DFT results

[DD-RSH-CAM+SOC] CuLaOS (P4/nmm): theoretical smallest direct gap = 3.694 eV [experimental value: band gap = 3.1 eV (ZrCuSiAs type)]
[PBEsol+D3(BJ)] AlAgSe₂ (P-4m2), +1.5% biaxial strain parallel to (001): theoretical smallest direct gap = 0.678 eV [experimental value: unstrained AlAgSe2 (I-42d): band gap = 2.55 eV]
[PBE0] Zn₄Si₃GeN₈ (P1), at 1.5 GPa: theoretical smallest direct gap = 5.416 eV
[HSE06+D3] Mg₂BrI₃ (Pm), [010] axis strained by +3%, remaining dimensions unchanged: theoretical smallest direct gap = 4.486 eV, energy relative to the unstrained cell = 4.078 meV/atom, uniaxial stress, positive in tension = 1.286 GPa
[MS-PBEl] Ge₃O₄ (Pbam): theoretical smallest direct gap = 1.818 eV
[r2SCAN+D3(BJ)] H₄SnP₂F₂ (C2/m): theoretical smallest direct gap = 1.846 eV
[HSE06+D3(BJ)] POFCl2 (P21/c), at 6 GPa: theoretical smallest direct gap = 7.353 eV
[HSE06] Sc₂O₃ (P6₃/mmc): theoretical smallest direct gap = 4.899 eV [experimental value: Sc2O3 (bixbyite, Ia-3): band gap = 6.3 eV]
[N12-SX] RaNa₄P₂ (R-3m), ε_[1-100] = -3%, uniaxial: theoretical smallest direct gap = 1.378 eV, energy relative to the unstrained cell = 4.904 meV/atom, uniaxial stress, positive in tension = -2.017 GPa
[PBEsol] Sr₂STe (R-3m): theoretical smallest direct gap = 2.132 eV
[QSGW] Ge₂SSe₃ (Cm), -3.6% (001) biaxial strain, out-of-plane dimension fixed: theoretical smallest direct gap = 2.977 eV
[r2SCAN+D4] zinc-blende AlAs: theoretical smallest direct gap = 2.714 eV [experimental value: smallest direct gap = 3.0 eV (zincblende)]
[r2SCAN] LaGe₂NbO₈ (I-4m2): theoretical smallest direct gap = 2.956 eV
[HSE06] Cs₃FBr₂ (P-3m1): theoretical smallest direct gap = 5.552 eV
[mBJ] Mg₇Se₂Te₅ (R3m): theoretical smallest direct gap = 2.951 eV
[PBEsol] HfBa₂Se₄ (I4/mmm), +1% biaxial strain parallel to (001): theoretical smallest direct gap = 0.542 eV